At the PBE level, tetragonal TiNbCN (space group P4/mmm, no. 123) shows a density of states within about 0.2 eV of the Fermi level of 0.374 states/eV per atom and a mean Fermi velocity of 7.396 10⁵ m/s. According to PBEsol, hexagonal VHI (space group P63/mmc, no. 194) has a density of states within about 0.2 eV of the Fermi level of 1.244 states/eV per atom, a spin polarisation near the Fermi level of 100 % and a largest spin moment on one atom of 2.767 μB. According to PBE, rhombohedral LiTaN2 (space group R-3m, no. 166) has a volume of 12.6 Å³/atom. According to PBE, TaWN2 (space group Pmm2) (+1.5% biaxial strain in the (100) plane) has a lattice constant a of 2.867 Å, a lattice constant b of 2.956 Å, a lattice constant c of 5.118 Å, a density of 15.04 g/cm³, a mean distance to the nearest neighbour of 2.226 Å and a shortest distance from W to its first shell of neighbours of 2.221 Å. According to PBE, tetragonal CoNiCu (space group I4mm, no. 107) has a volume of 11.2 Å³/atom. At the r²SCAN level, orthorhombic Zr2TiVSi4 (space group Pmm2, no. 25) (at 12 GPa) shows a density of states within about 0.2 eV of the Fermi level of 0.447 states/eV per atom. According to PBEsol, tetragonal ZrAl3 (-1% biaxial strain in the (001) plane) has a volume of 16.8 Å³/atom. Experiment gives unstrained ZrAl3 (I4/mmm) a volume of 17.34 Å³/atom (diffraction). According to PBE, orthorhombic TaVO5 (space group Pmn21, no. 31) (-1.5% biaxial strain in the (100) plane) has an energy relative to the unstrained cell of 4.453 meV/atom and a mean in-plane stress, positive in tension of -3.711 GPa. According to SevenNet-0 (machine-learned potential), orthorhombic PtPdSi2 (space group Pmn21, no. 31) (+2.4% uniaxial strain along [100], other dimensions held) has an energy relative to the unstrained cell of 4.178 meV/atom and a uniaxial stress, positive in tension of 3.639 GPa. According to PBE, CaZnO2 (space group P-6m2) has a hole mass (harmonic mean over directions) of 1.171 m_e, a shear modulus (Hill average) of 34.36 GPa, a Young's modulus (Hill average) of 92.57 GPa, an elastic constant C11 of 130.5 GPa and an elastic constant C12 of 100.9 GPa. According to PBE, B2 NiMn (space group Pm-3m, no. 221) (on the lattice of NiTi) has a density of states within about 0.2 eV of the Fermi level of 0.742 states/eV per atom, a mean Fermi velocity of 3.416 10⁵ m/s, a spin polarisation near the Fermi level of -53.60 % and a largest spin moment on one atom of 3.648 μB. At the rev-vdW-DF2 level, trigonal PbGeCSi (space group P3m1, no. 156) (at 3 GPa) shows a change in volume of -4.784 %.